DFT results

According to DFT-LDA, cubic BaTiO3 in Pm-3m (under +1.8% shear between [110] and [001]) has a mean electron mass of 0.55 m_e. Experiment gives BaTiO3 (P4mm) an electron mass of 6.5 m_e (n-type).
At the HSE06@PBE level, GaAlO3 in R3 (+2% biaxial strain in the (0001) plane) shows a calculated smallest direct gap of 5.346 eV. In the lab, GaAlO3 (alloy, R-3c) shows a band gap of 6.45 eV (film, XPS energy-loss onset).
At the GGA-PBE level, Al3GaN2As2 in Fmm2 (+4.5% shear strain between [001] and [010]) shows a mean distance to the nearest neighbour of 2.101 Å, a shortest distance from Ga to its first shell of neighbours of 2.151 Å and a longest distance from Ga to its first shell of neighbours of 2.396 Å.
At the GGA-PBE level, ordered Cd0.5Zn0.5S in P-4m2 ((110) plane strained biaxially by -1%) shows a lowest optical phonon at the zone centre (negative if imaginary) of 69.22 cm⁻¹, a mean electronic relative permittivity of 6.109 and a long-wavelength refractive index (mean over directions) of 2.471.